1. Ti4NiAg in P4/mmm, -1% biaxial strain in the (110) plane: EAM (force field) volume per atom 16.5 Å3/atom
2. Ag2FeSnS4 in Fmm2, no. 42, +2% biaxial strain in the (001) plane: SevenNet-0 (machine-learned potential) volume per atom 23.5 Å3/atom; vs lab value: unstrained Ag2FeSnS4 (I-42m): volume = 22.57 Å³/atom (diffraction)
3. ZnIn3AsSe4 in P1, no. 1, P1 order with 44% unlike pairs: PET-OMAD-S (machine-learned potential) volume per atom 27.1 Å3/atom
4. LiAlO2 in P63/mmc, at 8 GPa: CHGNet 0.3.0 (machine-learned potential) volume per atom 9.6 Å3/atom; vs lab value: LiAlO2 (P41212) at ambient pressure: volume = 10.52 Å³/atom (diffraction)